DFT results

Ag2ZnSnTe3S (space group Cm, #8) was studied in HSE06+D3, where its magnetic moment equals 0.00 μ_B/atom.
Within DFT-r2SCAN, CdInAsS (space group Pmn21, #31) is found to have a compression modulus of 58 GPa.
Within Boltzmann equation in r2SCAN+rVV10, LuBiTe3 (space group R3m, #160) is found to have a wave-like tunneling fraction of the lattice thermal conductivity at 300 K from the Boltzmann transport equation with r2SCAN of 2.00 %, a ratio of the largest to the smallest principal lattice thermal conductivity at 300 K in r2SCAN with van der Waals interactions of 3.19, a minimum principal component of κ_ph(300 K) from the BTE at the r²SCAN level of 0.90 W/m·K, a r2SCAN+vdW average phonon linewidth-to-frequency ratio at 300 K of 1.5 % and a directionally averaged lattice thermal conductivity κ_L at 300 K from the r2SCAN phonon BTE of 2.21 W/m·K.
In experiments on CaCd2Sb2 (P-3m1), the thermal conductivity is 1.06 W/(m K) (295 K, less the electrons' part, measured total less a negligible Wiedemann-Franz part). Within Boltzmann equation in r2SCAN, CaCd2Sb2 (space group P-3m1, #164) is found to have a wave-like tunneling fraction of the lattice thermal conductivity at 300 K from the Boltzmann transport equation with r2SCAN of 7.11 %, a max-to-min anisotropy ratio of the phonon thermal conductivity at 300 K from r²SCAN BTE calculations of 1.37, a minimum principal component of κ_ph(300 K) from the BTE at the r²SCAN level of 1.56 W/m·K, a mean ratio of phonon line width to phonon frequency at 300 K (DFT-BTE, r2SCAN) of 4.03 % and an orientationally averaged κ_lat at 300 K from r2SCAN of 1.9 W/m·K.
Within DFT-HSE06, RaZn2O3 (space group Immm) is found to have a theoretical bandgap energy of 2.91 eV.
Within vdW-DF3-opt2, niobium(IV) telluride (NbTe2) (space group P63mc, #186) is found to have a magnetic moment of 0.00 μ_B/atom.
Within DFT-HSE06, Cd4ZnS5 (space group R3m, #160) is found to have a hole Fermi surface complexity factor (HSE06) of 1.1, a hole mass m_h along the lowest-mass direction with the HSE06 hybrid functional of 0.83 m₀, a HSE06 hole effective mass along the heaviest direction of 3.77 m₀, a smallest HSE06 direct gap between the top two valence bands near the band edge of 0.04 eV, an assured p-type complexity factor at the HSE06 level of 1.1 and an assured hole density-of-states effective mass (HSE06) of 1.20 m₀.
YPd2Al3 (space group P6/mmm, #191) was studied in DFT-r2SCAN, where its shear modulus of elasticity equals 72 GPa and its tensile modulus equals 181 GPa.
SrSi2O5 (space group Cmce, #64) was studied in r2SCAN, without spin-orbit coupling, over all directions, where its CBM effective mass equals 0.45 m₀.
Within G0W0 from r2SCAN, before the exciton, β-dialuminium titanium pentaoxide is found to have a theoretical G0W0 band gap without excitonic effects of 5.84 eV.
A (100) slab of ZnSc2S4 (space group Fd-3m, #227) was studied in DFT-r2SCAN (remark: may be polar), where its surface energy per unit area equals 0.80 J m-2.
TlHgO (space group C2/m, #12) was studied in HSE06+D3, where its BTE-calculated a-axis lattice thermal conductivity κ_L at T = 300 K at the HSE06 level equals 2.91 W/m·K, its κ_L along b at 300 K (BTE, HSE06) equals 1.60 W/m·K, its BTE-predicted c-direction phonon thermal conductivity κ_ph at 300 K in HSE06 equals 2.07 W/m·K, its 4ph share of the total scattering rate of heat-carrying phonons at 300 K (HSE06 phonon BTE) equals 12.0 %, its κ_L along the highest-κ_L direction (BTE, HSE06, 300 K) equals 4.16 W/m·K and its cutoff MFP giving half of the total lattice thermal conductivity at 300 K by the BTE with the HSE06 hybrid functional equals 12.1 nm.
Within r2SCAN's bands fitted to HSE06's (without spin-orbit coupling), NbI2Cl2 (space group Immm, #71) (temperature: 900, bands: hse06, carriers: holes, doping: 19) is found to have an electronic gap of the bands employed (HSE06 hybrid functional) of 1.85 eV.
Within Meep, on r2SCAN, Hf2MnZn (space group P4/mmm, #123) is found to have an ER of the wire-grid polarizer (WGP) at 365 nm of 40.7 dB and a wire-grid transmission for the passed polarisation at 365 nm of 63 %.
Within r2SCAN with the coupling to phonons, Y5ZnS4 (space group I4/m, #87) is found to have a linear specific heat coefficient γ_el (r2SCAN, incl. any SOC correction) of 8.94 mJ/(mol K²).
A (331) slab of Sr2Ir (space group Fm-3m, #225) was studied in DFT-r2SCAN, where its workfunction equals 2.58 eV.
Within DFT-r2SCAN, SrZn2O3 (space group Cmc21) is found to have a mass density of 5.21 g/cm3, an energy relative to competing phases of 23 meV atom⁻¹ and a cohesion energy of 4.28 eV atom⁻¹.
TaMoSe2S2 (space group P-6m2, #187) was studied in DFT-PBEsol, where its phonon-limited resistivity along the most conductive direction at 300 K, including spin-orbit coupling equals 126.01 uOhm cm, its ratio of the largest to the smallest principal resistivity with spin-orbit coupling (SOC) equals 3.24, its Ziman resistivity ρ_e-ph at T = 77 K with spin-orbit coupling (SOC) equals 28.68 uOhm cm, its temperature coefficient of the phonon-limited resistivity at 300 K with spin-orbit coupling equals 0.363 % per K, its Drude momentum relaxation time at T = 300 K including spin–orbit interaction equals 6.0 fs and its PBEsol plasma energy including spin-orbit coupling equals 2.23 eV.
Ni(BF4)F (space group C2/c, #15) was studied in r2SCAN+U, where its V/N equals 11.6 A^3/atom.
A (041) slab of Er5Pt2Tl4 (space group Pbam, #55) was studied in DFT-r2SCAN, where its surface energy per unit area equals 1.13 J m-2.
In the lab, YScO3 (cubic sesquioxide, Ia-3) shows a thermal conductivity of 4.1 W/(m K) (single crystal, undoped). Within Boltzmann equation in the hybrid HSE06, yttrium orthoscandate (YScO3) (space group Pnma, #62) is found to have an off-diagonal fraction κ_OD/κ_L at 300 K from phonon Boltzmann transport at the HSE06 level of 18.06 %, an anisotropy factor κ_lat(max)/κ_lat(min) at T = 300 K from the BTE with the HSE06 hybrid functional of 1.09, a smallest principal value of the HSE06 BTE lattice thermal conductivity tensor at 300 K of 3.23 W/m·K, a mean ratio of phonon linewidth to phonon frequency at 300 K from the Boltzmann equation with HSE06 force constants of 3.81 %, an average lattice thermal conductivity at 300 K from the Boltzmann transport equation (HSE06) of 3.34 W/m·K and an orientation-averaged phonon thermal conductivity at 300 K for a crystallite size of 20 nm, calculated with the HSE06 hybrid functional of 2 W/m·K.
Experiment gives CdGeP2 (I-42d) a thermal conductivity of 11 W/(m K) (300 K). chalcopyrite cadmium germanium diphosphide (space group I-42d, #122) (temperature: 300) was studied in DFT-HSE06, where its BTE-predicted c-direction phonon thermal conductivity κ_ph at 300 K in HSE06 equals 15.56 W/m·K.
Within DFT-r2SCAN, a (112) slab of Hf3InO (space group Cmcm, #63) is found to have a surface energy per unit area of 1.61 J m-2.
Within DFT-r2SCAN, Ag2HgSiO4 (space group Fmm2, #42) is found to have a formation energy from the elements of -1.22 eV atom⁻¹.
Ga4GeBi2Te (space group I-42m, #121) was studied in r2SCAN+rVV10, where its magnetic moment equals 0.00 μ_B/atom.
A (11-1) slab of NiPdSi2 (space group P21/m, #11) (NM calculation) was studied in DFT-r2SCAN, where its workfunction equals 4.82 eV.
Y3AlS6 (space group Cmc21, #36) was studied in DFT-HSE06, where its theoretical lowest direct bandgap equals 3.21 eV.
ZnAlAsSe (space group R3m) was studied in DFT-r2SCAN, where its lattice thermal conductivity along the a axis at 300 K from the Boltzmann transport equation with r2SCAN equals 19.25 W/m·K, its r2SCAN lattice thermal conductivity κ_L in the b direction at 300 K from the phonon Boltzmann equation equals 19.25 W/m·K, its lattice thermal conductivity along the c axis at 300 K (BTE, r2SCAN) equals 16.26 W/m·K, its mean free path above which phonons carry half of the heat at 300 K (Boltzmann transport, r²SCAN) equals 96.7 nm, its mean κ_lat at 300 K with no phonon–isotope scattering (r2SCAN phonon BTE) equals 19.08 W/m·K and its 4-phonon to total scattering rate ratio for heat-carrying modes (phonon BTE, r2SCAN, 300 K) equals 11.6 %.
Hf8C3N2 (space group C2/m) was studied in DFT-r2SCAN, where its formation energy from the elements equals -1.15 eV atom⁻¹.
Within DFT-r2SCAN, Sr2La2MgSn3O12 (space group P1, #1) is found to have a mass density of 6.46 g/cm3, an energy relative to competing phases of 11 meV atom⁻¹ and a cohesion energy of 5.60 eV atom⁻¹.
MgHgCd2S4 (space group I-42m, #121) was studied in DFT-r2SCAN, where its formation energy from the elements equals -0.86 eV atom⁻¹.
Within r2SCAN+rVV10, the (001) surface of Y5CdTe4 (space group I4/m) is found to have a surface energy per unit area of 0.69 J m-2.